{"formula": "ScLi2AsSe4", "sg": "P2/m", "xc": "DFT-r2SCAN", "magnitude of the As quadrupole coupling constant [MHz]": 10.4, "frequency of the uppermost As NQR line [MHz]": 5.53}
{"formula": "Cs3TlIn2Br6", "sg": "C2/m", "xc": "r2SCAN+rVV10", "hole effective mass at 14° from the a axis [m_0]": 2.3, "hole effective mass along b [m_0]": 3.4, "valence-band hole effective mass at an angle of 14° to the reciprocal axis c* [m_0]": 11}
{"formula": "PdRhZr4", "sg": "P4/mmm", "xc": "DFT-r2SCAN", "electric field gradient (EFG) V_zz at rhodium nuclei [×10²¹ V/m²]": -3.79, "quadrupole asymmetry parameter for rhodium": 0.00, "electric field gradient (EFG) V_zz at palladium nuclei [×10²¹ V/m²]": -5.43, "quadrupole asymmetry parameter for palladium": 0.00, "magnitude of the Pd quadrupole coupling constant [MHz]": 86.7, "frequency of the uppermost Pd NQR line [MHz]": 26.0}
{"formula": "AlAg2Ca6", "sg": "Fmmm", "xc": "DFT-r2SCAN", "L* (CIELAB colour)": 88, "CIELAB a*": -4, "CIELAB b* (+ yellow, − blue)": 22, "C* value in CIELAB color space": 22}
{"formula": "Sn2InPt2RuY3", "sg": "Amm2", "xc": "DFT-r2SCAN", "imaginary part of the dielectric constant due to interband transitions at 0.5 eV": 45, "imaginary part of the dielectric constant due to interband transitions at 0.75 eV": 26, "imaginary part of the dielectric constant due to interband transitions at 1 eV": 15, "imaginary part of the dielectric constant due to interband transitions at 1.25 eV": 12, "imaginary part of the dielectric constant due to interband transitions at 1.5 eV": 10, "imaginary part of the dielectric constant due to interband transitions at 2 eV": 17}
{"formula": "Ga4In9Mg11", "sg": "Cmmm", "xc": "DFT-r2SCAN", "electric field gradient (EFG) V_zz at gallium nuclei [×10²¹ V/m²]": 1.96, "quadrupole asymmetry parameter for gallium": 0.49, "magnitude of the Ga quadrupole coupling constant [MHz]": 8.11, "frequency of the uppermost Ga NQR line [MHz]": 4.22}
{"formula": "RhRuHfMg", "sg": "F-43m", "xc": "DFT-r2SCAN", "volume per atom [Å³/atom]": 15.8}
{"formula": "ordered K0.5Na0.5PbF3", "sg": "P2_1/c", "xc": "DFT-r2SCAN", "out-of-plane (⊥ ab) electron effective mass m* [m_0]": 0.47, "effective mass of electrons along the crystallographic b axis [m_0]": 1.3, "m_e*[100] [m_0]": 1.3}
{"formula": "VLiSeS", "sg": "P6_3mc", "xc": "DFT-r2SCAN", "magnetic moment [μB per atom]": 0.00}
{"formula": "Li2PdCl5", "sg": "Cmcm", "xc": "r2SCAN+rVV10", "ħω_p (intraband, unscreened) [eV]": 2.53, "smallest principal Drude plasma energy ħω_p [eV]": 0.12, "position of the lowest plasmon resonance [eV]": 2.55, "interband absorption edge [eV]": 2.42, "transparency window width above the plasmon energy [eV]": 0.00, "total solar absorptance of an opaque surface [%]": 65}
{"formula": "Ni2Co3La8", "sg": "C2/m", "xc": "DFT-r2SCAN", "avg. Bader vol. (La) [Å3]": 30.1, "avg. Bader vol. (Co) [Å3]": 25.6, "avg. Bader vol. (Ni) [Å3]": 26.7}
{"formula": "Ga4Sr", "sg": "I4/mmm", "xc": "DFT-r2SCAN", "interband ε_2 averaged over 800–2500 nm": 23}
{"formula": "In4MgSr5", "sg": "P4/mmm", "xc": "DFT-r2SCAN", "real part of the dielectric function at 633 nm": -6.9, "imaginary part of the dielectric function at 633 nm": 12}
{"formula": "KVHSe2O7", "sg": "P21/m", "xc": "r2SCAN+U", "pressure derivative of the band gap [meV/GPa]": -154, "calculated band-gap deformation potential dE_g/d ln V [eV]": 4.32, "calculated logarithmic volume derivative of the minimum direct bandgap [eV]": 4.01, "d ln μ/d ln V of the magnetic moment μ": 0.13, "bulk modulus [GPa]": 28.0}
{"formula": "LiNiPO4", "sg": "Cmcm", "xc": "r2SCAN+U shifted to the HSE06 gap", "static refractive index n(0)": 1.73, "electronic part of the relative permittivity (ε_el)": 2.98, "index of refraction at 589 nm": 1.74, "static electronic birefringence": 0.014, "birefringence (λ = 589 nm)": 0.013, "Abbe number": 61, "experiment": "LiNiPO4 (Pnma): refractive index 1.713 (single crystal, at 632.8 nm, greatest principal value, Brewster angle)"}
{"formula": "CrNb2", "sg": "I4/mmm", "xc": "DFT-r2SCAN", "C_abs/V of a small sphere in water (400–700 nm) [μm²/μm³]": 9.5, "C_abs/V of a small sphere in water (700–1350 nm) [μm²/μm³]": 3.9}